Calculated properties

Na2MgH4Se2O10 [P-1], Ca substituting for Na, 1 in 4; DD-RSH-CAM (remark: doubtful); theoretical max. energy gap near EF: 5.077 eV
Al5NP4 [I-4], neutral N-on-P antisite, 30-atom cell; GW (G₀W₀@r²SCAN); theoretical max. energy gap near EF: 2.344 eV; theoretical energy gap between occupied and unoccupied states: 2.344 eV
wolframite-type GaTaO4, Ni substituting for Ga (Ni_Ga), 25% Ni substitution; HSE (remark: doubtful); theoretical max. energy gap near EF: 2.025 eV [experiment: undoped GaTaO4 (P2/c): band gap 4.61 eV (powder, diffuse reflectance)]
Mg2C3 [C2/m, #12], Pb substituting for Mg (Pb_Mg), 6.25% Pb substitution; HSE; theoretical max. energy gap near EF: 1.803 eV; theoretical energy gap between occupied and unoccupied states: 1.803 eV
Ba5Hf4S13 [I4/mmm], Pb substituting for Ba (site 2 of 3), 1 in 10; HISS; theoretical max. energy gap near EF: 1.762 eV; theoretical energy gap between occupied and unoccupied states: 1.762 eV
chalcopyrite CuBSe2, Na substituting for Cu (Na_Cu), 1/8 substitution; DD-r²SCANH; theoretical max. energy gap near EF: 2.326 eV; theoretical energy gap between occupied and unoccupied states: 2.326 eV
UNiO4 [Imma, #74], neutral Ni vacancy (V_Ni), periodic cell with 24 atoms; HSE; theoretical max. energy gap near EF: 0.479 eV; theoretical energy gap between occupied and unoccupied states: 0.000 eV; net μ_spin per cell: 4 Bohr magnetons; highest spin magnetic moment among all atomic sites: 1.377 Bohr magnetons
Zn3Mo2O9 [P21/m, #11], Rh substituting for Zn (Rh_Zn) (site 3 of 3), 1/6 substitution; PBE0; theoretical max. energy gap near EF: 3.837 eV; theoretical energy gap between occupied and unoccupied states: 3.837 eV; net μ_spin per cell: 1 Bohr magnetons; highest spin magnetic moment among all atomic sites: 0.707 Bohr magnetons
ordered In0.5Al0.5P0.75As0.25 [Cm, #8], neutral Al vacancy (V_Al) (next to 1 As and 3 P), periodic cell with 32 atoms; HSE; theoretical max. energy gap near EF: 1.175 eV; theoretical energy gap between occupied and unoccupied states: 0.000 eV
HgAl2Po4 [I-4]; HSE; theoretical max. energy gap near EF: 0.923 eV; theoretical energy gap between occupied and unoccupied states: 0.923 eV
Pb2Se5 [P1], neutral Se vacancy (site 4 of 5), 35-atom cell; r²SCAN; theoretical max. energy gap near EF: 0.587 eV; theoretical energy gap between occupied and unoccupied states: 0.587 eV
SnZrCl6 [R-3, #148], Ge substituting for Sn (Ge_Sn), 1/4 substitution; MN15 (remark: doubtful: the cells may differ in a second way, such as a distortion that only some of them made, so their differences needn't come from the stated change); theoretical max. energy gap near EF: 5.542 eV; theoretical energy gap between occupied and unoccupied states: 5.542 eV
Tl2MnSnCl6 [R-3, #148], In substituting for Mn (In_Mn), 1/4 substitution; HSE (remark: not the ground state; doubtful: the k-mesh, or the interpolation on it, may be too coarse); theoretical max. energy gap near EF: 0.594 eV
wurtzite ZnSe [P63mc, #186]; DD-r²SCANH; theoretical max. energy gap near EF: 2.974 eV; theoretical energy gap between occupied and unoccupied states: 2.974 eV [experiment: band gap 2.8 eV (wurtzite, 300 K, direct)]
SnTaNbO6 [Cm, #8], neutral O vacancy (V_O) (site 6 of 6), periodic cell with 27 atoms; r²SCAN50; theoretical max. energy gap near EF: 4.276 eV; theoretical energy gap between occupied and unoccupied states: 4.276 eV
ordered W0.75Mo0.25S0.75Se1.25 [P3m1, #156]; DFT-LDA; theoretical max. energy gap near EF: 0.404 eV; theoretical energy gap between occupied and unoccupied states: 0.404 eV
ZnSiO3 [Pnma]; HSE; theoretical max. energy gap near EF: 5.905 eV; theoretical energy gap between occupied and unoccupied states: 5.905 eV
TlOCl, 2D form; HSE; theoretical max. energy gap near EF: 2.234 eV; theoretical energy gap between occupied and unoccupied states: 2.234 eV
Ga2AlPSb2 [Cm, #8]; HSE; theoretical max. energy gap near EF: 1.237 eV; theoretical energy gap between occupied and unoccupied states: 1.237 eV
HgCoC4N4Se4 [P1, #1], O substituting for N (O_N), 1/8 substitution; DD-r²SCANH (remark: doubtful); theoretical max. energy gap near EF: 1.483 eV
Cs3TeO3F3 [R3, #146], Cl substituting for O (Cl_O), 1/9 substitution; GGA-PBEsol; theoretical max. energy gap near EF: 1.710 eV; theoretical energy gap between occupied and unoccupied states: 0.437 eV
lithium niobite (LiNbO2); AM05; theoretical max. energy gap near EF: 1.631 eV; theoretical energy gap between occupied and unoccupied states: 1.631 eV
Cd2BiAsO6 [Cmc21], neutral O vacancy (site 2 of 4), 40-atom cell; HSE; theoretical max. energy gap near EF: 3.243 eV; theoretical energy gap between occupied and unoccupied states: 3.243 eV
Ta2O5 [Pmmn, #59], Cr substituting for Ta (Cr_Ta), 25% Cr substitution; GGA-PBEsol; theoretical max. energy gap near EF: 0.417 eV; theoretical energy gap between occupied and unoccupied states: 0.417 eV [experiment: undoped Ta2O5 (phase not stated): band gap 4.2 eV (300 K)]
Rb3AuSn4 [Pmmn, #59]; DSH; theoretical max. energy gap near EF: 1.214 eV; theoretical energy gap between occupied and unoccupied states: 1.214 eV
Ga2PAs [P1], under +2% of biaxial strain in the (010) plane ({110} on the underlying cubic axes); MGGAC; theoretical max. energy gap near EF: 1.942 eV; theoretical energy gap between occupied and unoccupied states: 1.942 eV [experiment: unstrained Ga2PAs (alloy, F-43m): band gap 2.0 eV (300 K)]
Ba2Cd2Sb3 [C2/m, #12], neutral Ba vacancy (V_Ba) (10-fold site), periodic cell with 28 atoms; HSE; theoretical max. energy gap near EF: 0.317 eV; theoretical energy gap between occupied and unoccupied states: 0.000 eV
K2TeBr4I2 [C2/m], neutral I vacancy, 36-atom cell; HSE; theoretical max. energy gap near EF: 1.403 eV; theoretical energy gap between occupied and unoccupied states: 1.403 eV; net μ_spin per cell: 1 Bohr magnetons; highest spin magnetic moment among all atomic sites: 0.413 Bohr magnetons
Ga5Al3P8 [Pm], N substituting for P (site 1 of 8), 1 in 16; PBE0; theoretical max. energy gap near EF: 1.928 eV; theoretical energy gap between occupied and unoccupied states: 1.928 eV
MnSb4Se7 [C2/m, #12]; optB88-vdW (remark: not the ground state); theoretical max. energy gap near EF: 0.241 eV; theoretical energy gap between occupied and unoccupied states: 0.241 eV
Ag2GeS3 [Cm, #8]; DD-RSH-CAM; theoretical max. energy gap near EF: 2.189 eV; theoretical energy gap between occupied and unoccupied states: 2.189 eV [experiment: Ag2GeS3 (Cmc21): band gap 1.98 eV (optical absorption edge)]
Zn3S2Te [Cc, #9]; HSE; theoretical max. energy gap near EF: 2.588 eV; theoretical energy gap between occupied and unoccupied states: 2.588 eV